Calculated properties

Task: estimate the DFT (r2SCAN) result for B3S4Br (P3121).
Answer: density 1.67 g/cm³, energy above competing phases 11 meV/atom and cohesive energy 4.48 eV/atom

Task: estimate the band alignment in G0W0 (on r2SCAN's bands) result for the (0001) lithium hexafluoroniobate surface (R-3) (atoms: as cut).
Answer: ionisation energy by G0W0 13.15 eV and electron affinity by G0W0 3.37 eV

Task: estimate the hybrid DFT (HSE06) result for bismuth(III) oxide (Pa-3) (no spin).
Answer: volume 18.8 Å³/atom
Experimentally, Bi2O3 (P-421c) has a volume of 16.91 Å³/atom (diffraction).

Task: estimate the r2SCAN+rVV10 result for Mn₄MgBa₂KAs₅ (P4mm).
Answer: shear modulus 27 GPa and Young's modulus 68 GPa

Task: estimate the PET-MAD result for the (010) surface of Ni6GaGe2Sb (Pmc21).
Answer: adsorption energy of whole H2 by a learned potential, which relaxed the structures -0.21 eV

Q: What does r2SCAN+D4 give for tantalum selenide (Ta₃Se₂) (I4/mmm)?
A: The volume is 19.7 Å³/atom.

Task: estimate the r2SCAN+rVV10 result for W₃TeSe₅ (Cmc2₁).
Answer: density 9.18 g/cm³ and cohesive energy 5.09 eV/atom

Task: estimate the DFT (r2SCAN) result for lithium mercury tin phosphide (LiHgSn₂P₂) (P-3m1).
Answer: net moment 0.00 μB/atom

Task: estimate the G0W0 with spin-orbit coupling result for LiZn2AlTe4 (I-42m).
Answer: calculated band gap 2.75 eV

Q: What does hybrid DFT (HSE06) give for CuBi₂YO₄Cl₂ (I-4m2)?
A: The calculated least direct gap is 2.09 eV, the calculated band gap with spin-orbit coupling is 1.74 eV, the density is 6.75 g/cm³ and the energy above competing phases is 1 meV/atom.

Q: What does DFT (r2SCAN) give for the (3 3 1) LiSiB surface (F-43m) (remark: may be polar)?
A: The surface energy is 1.81 J/m2.

Task: estimate the harmonic phonons (r2SCAN, with PBEsol+U's Born charges) result for sodium rhodium fluoride (Na₂RhF₆) (P-31m).
Answer: lowest optical phonon at Γ (negative if imaginary) by r2SCAN 33 cm⁻¹, highest phonon at Γ without the LO shift by r2SCAN 590 cm⁻¹, lowest phonon among the waves that double the cell (negative if imaginary) by r2SCAN 59 cm⁻¹, most imaginary phonon (negative, or 0 if there is none) by r2SCAN 0 cm⁻¹, top of the phonon spectrum by r2SCAN 636 cm⁻¹ and mean phonon frequency by r2SCAN 270 cm⁻¹

Q: What does DFT (r2SCAN) give for the (2 2 1) surface of Ti₂Pd₅ intermetallic (C2/c)?
A: The work function is 4.42 eV.

Task: estimate the DFT (r2SCAN) result for TiSi₂O₆ (Pbcn).
Answer: volume 11.5 Å³/atom

Task: estimate the r2SCAN+rVV10 result for K3BiO (Cm).
Answer: bulk modulus 16 GPa

Q: What does RPBE give for the (1 1 2) surface of nickel copper germanide (NiCu₆Ge) (P4/mmm) (remark: on (112), nearest to Ni)?
A: The barrier to splitting gaseous H2 in RPBE is 0.07 eV.

Task: estimate the DFT (r2SCAN) result for Ag₆Ca₃As₄S₁₂ (R3).
Answer: shear modulus 9 GPa and Young's modulus 24 GPa

Task: estimate the DFT (r2SCAN) result for the (1 0 0) surface of Sr₂Ga intermetallic (Pnma) (remark: on the first side of (100), C next to Sr, H to Ga and Sr).
Answer: barrier to splitting gaseous CH4 in r2SCAN 0.99 eV, barrier to splitting adsorbed CH4 in r2SCAN 1.08 eV, transition-state energy for splitting CH4 in r2SCAN 0.99 eV and energy of CH4's fragments side by side in r2SCAN -0.30 eV

Task: estimate the DFT (r2SCAN) result for rubidium niobium oxide (Rb₂Nb₅O₈) (P4/mmm).
Answer: bulk modulus 113 GPa

Q: What does DFT (r2SCAN) give for NaCu4Zn5Sn2 (P4/mbm)?
A: The volume is 15.7 Å³/atom.

Task: estimate the the study of a defect (r2SCAN, against HSE06's band edges) result for a H interstitial in ordered BeGe₀.₅Si₀.₅As₂ (Pc).
Answer: defect's formation energy in mid-gap, under the growth that favours it 1.98 eV

Task: estimate the DFT (r2SCAN) result for potassium platinum oxide (K₃PtO₄) (I4/mmm).
Answer: largest atomic moment 0.85 μB, magnetisation 0.00 T and lead of parallel spins over the best other order -6 meV per magnetic atom

Task: estimate the r2SCANh result for Ta₇BiAgK₇O₂₄ (R3m).
Answer: energy of formation -2.63 eV/atom

Q: What does rev-vdW-DF2 give for Zr₂N₃H₂ (R-3m)?
A: The volume is 10.4 Å³/atom.

Task: estimate the r2SCAN+rVV10 result for copper aluminum fluoride (CuAlF₆) (R-3).
Answer: density 4.10 g/cm³, energy above competing phases 34 meV/atom and cohesive energy 4.42 eV/atom

Task: estimate the HSE06+D3 result for chalcopyrite cadmium silicon arsenide (I-42d).
Answer: energy of formation -0.15 eV/atom
Experimentally, it has a formation enthalpy of -74.5 kJ/mol.

Task: estimate the HSEsol result for Ag₁₅Ba₁₆Sb₁₅NH (Amm2).
Answer: volume 30.3 Å³/atom

Q: What does QSGW give for MoNaO₃F (P2₁/m)?
A: The calculated band gap is 7.03 eV.

Q: What does DFT (r2SCAN) give for yttrium gallium antimonide (Y₇Ga₁₆Sb) (Cm)?
A: The net moment is 0.00 μB/atom.

Q: What does DFT (r2SCAN) give for Mg15ZnS16 (Im-3m)?
A: The density is 2.79 g/cm³, the energy above competing phases is 22 meV/atom and the cohesive energy is 3.94 eV/atom.

Task: estimate the DFT (r2SCAN) result for B2 RuTi.
Answer: volume 14.4 Å³/atom
Measurements on it find a volume of 14.47 Å³/atom (diffraction).

Q: What does DFT (r2SCAN) give for palladium gold lead phosphide (PdAuPbP₂) (Cmcm)?
A: The net moment is 0.00 μB/atom.